Computed values

formula  space group  case  functional  remark  result  measured
magnesium telluride  No. 160  -  HSE06 hybrid DFT  -  computed minimum vertical band gap 3.260 eV  MgTe (zincblende, F-43m): band gap 3.4 eV (direct, low temperature)
ferroelectric orthorhombic hafnium oxide  -  uniaxial strain ∥ [001]: -4.5%  DFT-LDA  -  computed minimum vertical band gap 4.217 eV  unstrained HfO2 (monoclinic, P21/c): smallest direct gap 5.61 eV (powder, 300 K, diffuse reflectance)
SnGe5S2Te4  No. 8  uniaxial strain ∥ [100]: -2%  HSE06 hybrid DFT  doubtful: the cells may differ in a second way, such as a distortion that only some of them made, so their differences needn't come from the stated change  computed minimum vertical band gap 0.556 eV; E_strain -2.793 meV/atom; uniaxial stress σ (positive in tension) 1.431 GPa  -
Mg2PbHgTe4  P3m1  -  M11  -  computed minimum vertical band gap 5.466 eV  -